Computed values

Task: estimate the DFT-HSE06 result for CsLiTiS3 in Cmcm.
Answer: calculated Eg (direct) 2.16 eV

Q: What does DFT-HSE06 give for monoclinic CH₃PBr₂ in Cm, monoclinic?
A: The calculated Eg (direct) is 4.16 eV.

Task: estimate the r2SCAN+U+rVV10 result for triclinic TiCl₃ (titanium(III) chloride) in P-1, triclinic.
Answer: calculated Eg (direct) 1.74 eV

Q: What does DFT-HSE06 give for KLiS2O7 in P2?
A: The calculated Eg (direct) is 7.23 eV, the mass per unit volume is 2.00 g cm⁻³ and the energy above the convex hull of competing phases is 47 meV/atom.

Q: What does DFT-HSE06 give for rhombohedral Mn₂PrNaO₆ in R32, rhombohedral (remark: 4f levels left out)?
A: The calculated Eg (direct) is 2.41 eV.

Task: estimate the r2SCAN+rVV10 result for CaSe·2H2O in P4mm.
Answer: calculated Eg (direct) 3.71 eV

Q: What does r2SCAN+rVV10 give for monoclinic CdAs₂O₆ (cadmium metaarsenate) in C2/m, monoclinic?
A: The calculated Eg (direct) is 2.99 eV.

Q: What does DFT-r2SCAN give for orthorhombic Ta₃O₇F in Imm2, orthorhombic?
A: The calculated Eg (direct) is 2.88 eV.

Q: What does DFT-HSE06 give for triclinic AgCsAs₂O₆ in P1, triclinic?
A: The calculated Eg (direct) is 3.66 eV.

Q: What does DFT-HSE06 give for orthorhombic Au₂AgI₃ in Cmc2₁, orthorhombic?
A: The calculated Eg (direct) is 2.20 eV.

Task: estimate the r2SCAN+rVV10 result for MoSeCl3 in C2/c.
Answer: calculated Eg (direct) 1.60 eV

Task: estimate the DFT-r2SCAN result for trigonal AlBe₄C₂N in P3m1, trigonal.
Answer: calculated Eg (direct) 3.57 eV

Task: estimate the DFT-HSE06 result for cubic CuLi₃Cl₄ in P-43m, cubic.
Answer: calculated Eg (direct) 4.61 eV

Task: estimate the r2SCAN+U result for tetragonal FeBaSi₂O₆ in P4/m, tetragonal.
Answer: calculated Eg (direct) 2.83 eV

Q: What does DFT-HSE06 give for monoclinic GaOHF₂ in C2/c, monoclinic?
A: The calculated Eg (direct) is 5.93 eV.

Task: estimate the DFT-r2SCAN result for boron subarsenide (B₆As).
Answer: calculated Eg (direct) 2.97 eV
Experimentally, B6As (R-3m) has a smallest direct gap of 3.46 eV (film, room-temperature spectroscopic ellipsometry).

Q: What does DFT-HSE06 give for Mg3Cd3Se2S4 in P-4m2?
A: The calculated Eg (direct) is 2.35 eV.

Task: estimate the r2SCANh result for monoclinic CuPSe in C2/c, monoclinic.
Answer: calculated Eg (direct) 1.21 eV and mass per unit volume 4.88 g cm⁻³

Task: estimate the DFT-HSE06 result for trigonal Mo₃Se₄Cl₄ in P3m1, trigonal.
Answer: calculated Eg (direct) 1.50 eV

Task: estimate the DFT-HSE06 result for monoclinic SnMg₂F₆ in C2, monoclinic.
Answer: calculated Eg (direct) 5.55 eV and mass per unit volume 3.58 g cm⁻³

Q: What does DFT-r2SCAN give for tetragonal SnTi₂BaO₆ in P4mm, tetragonal?
A: The calculated Eg (direct) is 2.41 eV.

Q: What does DFT-r2SCAN give for trigonal Mg₂BaSb₂ in P-3m1, trigonal?
A: The calculated Eg (direct) is 1.96 eV.

Q: What does DFT-HSE06 give for tetragonal GaMgSe₂Br in I-42d, tetragonal?
A: The calculated Eg (direct) is 2.78 eV.

Q: What does DFT-r2SCAN give for Sr2BrCl3 in Pn-3m?
A: The calculated Eg (direct) is 5.57 eV.